With HSE06, we obtain for KLiS (P4/nmm, tetragonal) a calculated band gap of 4.2 eV. In the lab, MnSO4 (Cmcm) shows a formation enthalpy of -1065.2 kJ/mol (orthorhombic). With r²SCAN+U, we obtain for alpha-MnSO4 a formation enthalpy of -1.8 eV per atom. Calculations on Rh4AlGe3 (R3, rhombohedral) with r2SCAN yield a theoretical density of 9.66 g cm⁻³, an energy relative to the most stable decomposition products of 84 meV atom⁻¹, a cohesive energy of 5.25 eV per atom and a total DOS at the Fermi energy of 0.63 per eV per atom. Calculations on Cd2Zn2TeSe3 (C2, monoclinic) with r2SCAN yield a magnetic moment per atom of 0.0 μB per atom. With r2SCAN, we obtain for Th4Si3S (Cmmm) a cell volume per atom of 27 Å³/atom. Calculations on Mg5Rh2 (P63/mmc) with revTPSS yield a theoretical density of 4.29 g cm⁻³ and a total DOS at the Fermi energy of 0.34 per eV per atom. With r2SCAN, we obtain for Fe4Al3Ge (P4/mmm, tetragonal) a cell volume per atom of 12 Å³/atom. Calculations on Na2ZnSe2 (Ibam) with r²SCAN+rVV10 yield a theoretical density of 3.87 g cm⁻³, an energy relative to the most stable decomposition products of 8 meV atom⁻¹ and a cohesive energy of 2.97 eV per atom. With G0W0 from r²SCAN, we obtain for MgIn2O4 (P4122) (atoms: as cut, against: water) a calculated G₀W₀ quasiparticle band gap of 3.64 eV. With r2SCAN, we obtain for the (100) surface of Zr2NiGe (P21/m) (no spin) a γ_surf of 1.5 J/m2. When Zn3Ta2O8 (C2/c) is measured, the band gap is 4.5 eV (powder, UV-Vis diffuse reflectance). Calculations on Zn3Ta2O8 (C2/c, monoclinic) with DD-RSH-CAM with spin-orbit coupling yield a calculated band gap of 6.8 eV. With r²SCAN+rVV10, we obtain for LaLuSe3 (Cmcm) a bulk modulus of 70 GPa. With the study of adsorption in HSE06+D4 (starting from r²SCAN's structures), we obtain for the (10-11) facet of ZrNiZn4 (R3m, rhombohedral) a HSE06+D4 adsorption energy of hydrogen of -0.66 eV, a HSE06+D4 adsorption energy of sulfur of -1.74 eV and a hydrogen adsorption energy minus sulfur adsorption energy using HSE06 with the D4 dispersion correction of 1.08 eV. With HSE06+D3, we obtain for Pb23CdO24 (Amm2, orthorhombic) a cell volume per atom of 19 Å³/atom. With r2SCAN, we obtain for the (211) surface of Zr6PtSn (Pm-3) a γ_surf of 1.7 J/m2. Calculations on a neutral Ir vacancy in La6Ir3Pt (R3) with r2SCAN yield a change in total cell magnetization due to one vacancy of 0.01 μ_B.